AM05 predicts that SnNi3Pt4 in I4/mmm, No. 139 has a density of states N(E) averaged over approximately EF ± 0.2 eV of 1.275 states/eV per atom, an electron spin polarization in an energy window around EF of -53.50 % and a maximum site-projected spin moment of 0.600 μB.
DFT-LDA predicts that NiCoZr4 in I422, No. 97 has a density of states N(E) averaged over approximately EF ± 0.2 eV of 1.196 states/eV per atom.
DFT (r2SCAN) gives nickel substituting for cobalt (Ni_Co) in CoMn7 in Fm-3m, No. 225 (1 out of 4) (remark: doubtful: the cells may be in different spin or electronic states, so their differences needn't come from the stated change) a density of states N(E) averaged over approximately EF ± 0.4 eV of 1.190 states/eV per atom, an electron spin polarization in an energy window around EF of 5.92 % and a total spin moment ms of the cell of 15.64 μB.
HSE12 predicts that cadmium substituting for iron (Cd_Fe) in FeMgC2O6 in R-3, No. 148 (1 out of 4) has a total spin moment ms of the cell of 12 μB and a maximum site-projected spin moment of 3.672 μB.
DFT (r2SCAN) gives the (10-10) surface of LuRe2 in P63/mmc (4.6 Å film) a vacuum work function of 3.4 eV.
DFT (r2SCAN) gives NiHf2 in I4/mcm, No. 140 a formation enthalpy of -0.3 eV per atom.
DFT-LDA gives Zn2NiSr2P3 in P6_3/mmc, No. 194 a density of states N(E) averaged over approximately EF ± 0.4 eV of 0.377 states/eV per atom and a maximum site-projected spin moment of 0.001 μB.
DFT (r2SCAN) predicts that rhodium substituting for iron (Rh_Fe) in ordered K1.5Na0.5FeO4 in P-3m1, No. 164 (1 out of 6) has a total spin moment ms of the cell of 11 μB and a maximum site-projected spin moment of 1.339 μB.
hybrid DFT (HSE06) predicts that the (10-10) surface of Co2AlSi2 in P-3m1 (6.7 Å film) has a calculated energy gap of 0.0 eV.
PET-OMat-S (machine-learned potential) gives the Sc3AsTe(100) surface in P2_1/m, No. 11 (19.2 Å thin film) a γ_surf of 0.7 J/m².
hybrid DFT (HSE06) gives bismuth substituting for tellurium (Bi_Te) in In3AgSb2Te2 in P-4m2, No. 115 (with 25% bismuth) a calculated gap between the highest occupied and lowest unoccupied levels of 0.000 eV.
r2SCAN+rVV10 gives the MoTi2Mg(110) surface in P4/mmm, No. 123 (4.5 Å thin film) a vacuum work function of 4.2 eV.
DFT (PBEsol) gives the (100) surface of Cu5In in Cmmm (7.6 Å film) a calculated energy gap of 0.0 eV.
HISS gives the (110) surface of Ru4RhAl5 in P4/m (9.4 Å film) a calculated energy gap of 0.0 eV.
hybrid DFT (HSE06) gives MnCN2 (manganese(II) carbodiimide) in R-3m, No. 166 a calculated maximum bandgap in the neighbourhood of the Fermi energy of 3.360 eV, a calculated gap between the highest occupied and lowest unoccupied levels of 3.360 eV and a maximum site-projected spin moment of 4.522 μB. Measurements on it find a band gap of 3.4 eV (powder, 295 K, N K-edge X-ray emission and absorption).
DFT (PBEsol) gives the InAg2Au6(100) surface in C2/m, No. 12 (8.7 Å thin film) a γ_surf of 1.1 J/m².